Computed values

Within r2SCAN, Pd30Rh6Te23 (space group P1) is found to have an energy above competing phases of 45 meV/atom and a states at Fermi level of 0.43 per eV per atom.
Within r2SCAN+rVV10, RbMg2AsI2 (space group P-4m2) is found to have a theoretical band gap of 2.23 eV.
Within r2SCAN, the (411) surface of MoPt8 (space group I4/mmm) is found to have a surface energy of 1.94 J/m².
HfSnO4 (11-1) (space group P2/c) was studied in r2SCAN, where its surface energy equals 1.47 J/m².
Within optB86b-vdW, Mo3SClF23 (space group P1) is found to have a volume of 15.1 Å³ per atom.
Ta4Si2C3 (space group P-3m1) was studied in r2SCAN, where its volume equals 12.8 Å³ per atom.
Helium in an interstitial position in Sc2Hf5Ti2N10 (space group C2/m) was studied in r2SCAN (remark: in a cell of 38 atoms), where its binding energy of one added He atom equals -0.89 eV and its volume that one added He atom takes up equals 2.0 Å³.
Within HSEsol, Cs15AgPd8I16Cl32 (space group Imm2) is found to have a magnetic moment of 0.00 μB per atom.
Within r2SCAN+D4, As2Se3 (space group P21212) is found to have a volume of 28.7 Å³ per atom. As measured, As2Se3 (P21/c) has a volume of 25.62 Å³/atom (diffraction).
GaTiF7 (space group P3121) was studied in r2SCAN, where its density equals 3.32 g/cm³, its energy above competing phases equals 21 meV/atom and its cohesive energy equals 4.80 eV/atom.
Within r2SCAN, Rb2BrClF8 (space group Immm) is found to have a density of 3.55 g/cm³, an energy above competing phases of 22 meV/atom and a cohesive energy of 2.57 eV/atom.
Within r2SCAN, ordered ScSe0.8S0.2 (310) (space group I4/m) is found to have an adsorption energy of whole NH3 in r2SCAN of -0.93 eV.